Calculations on CdCu2GeTeSe3 (Cm) with DFT-PBEsol yield a Hill-averaged shear modulus G_H of 23.20 GPa, a modulus of elasticity (Hill average) of 61.91 GPa, a Voigt-Reuss-Hill Poisson ratio ν_VRH of 0.334, a longitudinal wave velocity of the polycrystalline aggregate of 3.981 km/s, a transverse acoustic velocity v_T in polycrystalline form of 1.986 km/s and an elastic-constant Debye temperature T_D of 230.4 K. With PET-MAD-S 1.6 (machine-learned potential), we obtain for C1 Ga1 Hf1 Ta1 (P-3m1) (+1% biaxial strain in the (11-20) plane, other dimensions held) (remark: without LO-TO splitting) a maximum zone-center phonon frequency (no LO-TO splitting) of 594 cm⁻¹. With PET-OMAD-S (machine-learned potential), we obtain for Mg1 Te1 (F-43m) a longitudinal wave velocity of the polycrystalline aggregate of 3.725 km/s, a transverse acoustic velocity v_T in polycrystalline form of 1.541 km/s and an elastic-constant Debye temperature T_D of 161.3 K. With rVV10, we obtain for Ag1 Ca1 I1 Te1 (R-3m) a reciprocal of the direction-averaged inverse hole effective mass of 0.506 m_0, a Hill-averaged shear modulus G_H of 10.84 GPa, a modulus of elasticity (Hill average) of 28.55 GPa, an elastic stiffness constant C11 of 47.04 GPa and an elastic stiffness constant C12 of 22.17 GPa. Calculations on kesterite-type Cu2MgSnS4 with HSEsol yield a theoretical minimum direct energy gap of 1.436 eV. In the lab, Cu2MgSnS4 (I-4) shows a band gap of 1.55 eV (film, optical absorption). Calculations on I2 K1 Tl1 (R3m) with DFT-HSE06 yield a theoretical minimum direct energy gap of 3.632 eV. Calculations on K1 N2 P1 (Fd-3m) (on the lattice of RbPN2) with MN12-SX yield a theoretical minimum direct energy gap of 3.631 eV. Calculations on As1 Ba2 In2 P3 Sr1 (Cm) with PET-MAD-S 1.6 (machine-learned potential) yield a K_0 of 42 GPa.